cassiterite (O2Sn), at 5 GPa; PET-OMat-S (machine-learned potential) (remark: without LO-TO splitting); highest phonon wavenumber at q = 0 (without LO–TO splitting): 738 cm⁻¹ [experimental value: O2Sn (rutile, P42/mnm) at ambient pressure: highest zone-centre phonon = 779.2 cm⁻¹ (powder, Raman)]
F3RbZn [Pm-3m], on the lattice of RbCdF3; PBEsol (remark: without LO-TO splitting); highest phonon wavenumber at q = 0 (without LO–TO splitting): 226 cm⁻¹
O6Sn5Zn [Cm]; MACE-MPA-0 (machine-learned potential) (remark: without LO-TO splitting); highest phonon wavenumber at q = 0 (without LO–TO splitting): 516 cm⁻¹
ordered Ga0.5Al1.5S3 [R3], -0.8% biaxial strain in the (0001) plane; PBE (remark: without LO-TO splitting); highest phonon wavenumber at q = 0 (without LO–TO splitting): 393 cm⁻¹
MoSn2 [P6222], +1.6% biaxial strain in the (0001) plane; r2SCAN (remark: without LO-TO splitting); highest phonon wavenumber at q = 0 (without LO–TO splitting): 209 cm⁻¹
B2 ScRu [Pm-3m], -1.5% biaxial strain in the (001) plane; CHGNet 0.3.0 (machine-learned potential) (remark: without LO-TO splitting); highest phonon wavenumber at q = 0 (without LO–TO splitting): 111 cm⁻¹
rutile GeO2 [P42/mnm], +0.8% uniaxial strain along [100]; rigid-ion Morse (force field) (remark: without LO-TO splitting); highest phonon wavenumber at q = 0 (without LO–TO splitting): 969 cm⁻¹ [experimental value: unstrained GeO2 (rutile-type, P42/mnm): highest zone-centre phonon = 873 cm⁻¹ (300 K, micro-Raman spectroscopy)]
3C-GaP; optB88-vdW (remark: without LO-TO splitting); highest phonon wavenumber at q = 0 (without LO–TO splitting): 343 cm⁻¹ [experimental value: highest zone-centre phonon = 367.3 cm⁻¹ (zinc blende, 300 K, Raman scattering)]
PbSSeZn [R3m]; AM05 (remark: without LO-TO splitting); highest phonon wavenumber at q = 0 (without LO–TO splitting): 217 cm⁻¹
Bi2FeO6Sc [R3], +1.5% uniaxial strain along [0001]; PBEsol (remark: not the ground state; without LO-TO splitting); highest phonon wavenumber at q = 0 (without LO–TO splitting): 630 cm⁻¹
N3Sc2Y [P-3m1]; SevenNet-l3i5 (machine-learned potential) (remark: without LO-TO splitting); highest phonon wavenumber at q = 0 (without LO–TO splitting): 614 cm⁻¹
ordered AlTa0.5Nb0.5O4 [Pnc2]; MACE-MPA-0 (machine-learned potential) (remark: without LO-TO splitting); highest phonon wavenumber at q = 0 (without LO–TO splitting): 798 cm⁻¹
AlGd2O6Sc [P4/mmm]; MACE-MPA-0 (machine-learned potential) (remark: without LO-TO splitting); highest phonon wavenumber at q = 0 (without LO–TO splitting): 787 cm⁻¹
B3PAsSb [Cm]; PBEsol (remark: without LO-TO splitting); highest phonon wavenumber at q = 0 (without LO–TO splitting): 761 cm⁻¹
Al2LiPd [Fm-3m]; revPBE (remark: without LO-TO splitting); highest phonon wavenumber at q = 0 (without LO–TO splitting): 423 cm⁻¹
cubic HfO2 [Fm-3m]; r2SCAN (remark: without LO-TO splitting); highest phonon wavenumber at q = 0 (without LO–TO splitting): 601 cm⁻¹ [experimental value: HfO2 (P21/c): highest zone-centre phonon = 773 cm⁻¹ (Raman scattering)]